Calculated properties

r²SCAN gives the (001) surface plane of trirutile Fe<sub>2</sub>TeO<sub>6</sub> (17.9 Å film) (remark: not the ground state) a work function φ of 5.47 eV. optB86b-vdW gives the (001) surface of WMo2 in Fmmm (6.7 Å film) a work function φ of 4.81 eV. optB88-vdW gives the (001) surface plane of Al<sub>3</sub>Zn<sub>2</sub> in Immm (21.2 Å film) a work function φ of 4.33 eV. rev-vdW-DF2 gives a sheet of hexagonal graphite (C) (4 layers) a work function φ of 4.49 eV. Measurements on C (graphene, P63/mmc) find a work function of 4.34 eV (monolayer, film). LDA predicts that a (100) film of Pt<sub>2</sub>GeSi (about 8 Å thick ({110} on the underlying tetragonal axes), with Ta for the outermost Ge) has a work function φ of 4.88 eV. GGA-PBEsol gives the (111) surface of L12 TiZn3 in Pm-3m (6.7 Å film) a work function φ of 4.01 eV. GGA-PBE gives a (001) film of TiCu (about 12 Å thick, with Ni for the outermost Ti) a work function φ of 4.62 eV. RPBE gives the (010) surface plane of TaTi in Cmmm (9.2 Å film) a work function φ of 4.00 eV. GGA-PBEsol predicts that the (11-20) surface of GaBSb2 in R3m (6.0 Å film) has a work function φ of 4.07 eV. LDA gives the (111) surface plane of Ga<sub>3</sub>Ti in Pm-3m (4.5 Å film) a work function φ of 4.39 eV. GGA-PBE gives the (100) surface of Ru2GeSi in P21 (9.5 Å film) a work function φ of 4.57 eV. r²SCAN predicts that a (110) film of RuSc (about 9 Å thick, with Al for the outermost Sc) has a work function φ of 4.61 eV. GGA-PBE predicts that a neutral titanium vacancy defect (v<sub>Ti</sub>) in a sheet of TiSe<sub>2</sub> (36-atom cell) (remark: doubtful) has a work function φ of 5.85 eV. r²SCAN+SOC gives the (11-20) surface plane of Ta<sub>2</sub>C in R-3m (7.7 Å film) a work function φ of 3.84 eV. GGA-PBEsol predicts that the (001) surface of Nb3CN2 in Immm (4.7 Å film) has a work function φ of 3.68 eV. GGA-PBE gives a (0001) film of Co (about 10 Å thick) a work function φ of 4.97 eV. GGA-PBEsol predicts that the (001) surface of PtPb4 in Ccce (13.4 Å film) has a work function φ of 3.93 eV. GGA-PBEsol predicts that the (11-20) surface plane of NbLiO<sub>2</sub> in P6<sub>3</sub>/mmc (4.3 Å film) has a work function φ of 3.02 eV. r²SCAN gives the (11-20) surface plane of NiTiSi<sub>4</sub> in R-3m (3.6 Å film) a work function φ of 4.35 eV. GGA-PBEsol predicts that the (11-20) surface of ZrRuN2 in R-3m (9.9 Å film) has a work function φ of 3.90 eV. RPBE gives a (100) film of RuO2 (about 11 Å thick, with Se for the outermost O) a work function φ of 4.94 eV. GGA-PBEsol predicts that a (0001) film of Ir2Ni (about 13 Å thick ({111} on the underlying cubic axes)) has a work function φ of 5.84 eV. r²SCAN predicts that the (11-20) surface plane of ZrHf<sub>2</sub>CN in R3m (8.1 Å film) has a work function φ of 3.43 eV. GGA-PBEsol predicts that the (11-20) surface plane of Hf<sub>4</sub>C<sub>3</sub>N in R-3m (8.1 Å film) has a work function φ of 3.62 eV. optB88-vdW predicts that a sheet of IrAsI in P3m1 (2 layers) (remark: doubtful) has a work function φ of 4.43 eV. GGA-PBE gives the (110) surface of TiNbRu2 in P4/mmm (6.5 Å film) a work function φ of 4.21 eV. GGA-PBE gives a (110) film of Al<sub>2</sub>CoIr (about 8 Å thick, with Ti for the outermost Al) a work function φ of 4.64 eV. LDA predicts that a sheet of WNbSe<sub>4</sub> in C2/m (2 layers) has a work function φ of 5.70 eV. r²SCAN gives the (001) surface plane of S-Al<sub>2</sub>CuMg (7.1 Å film) a work function φ of 4.09 eV. GGA-PBE predicts that the (110) surface plane of Al<sub>3</sub>NiRu in I4mm (4.3 Å film) has a work function φ of 4.79 eV. GGA-PBE gives the (110) surface of BaFe2S3 in Cmcm (13.5 Å film) (remark: doubtful) a work function φ of 3.41 eV. vdW-DF-cx predicts that a sheet of CoSBr in Pmmn (2 layers) has a work function φ of 5.51 eV.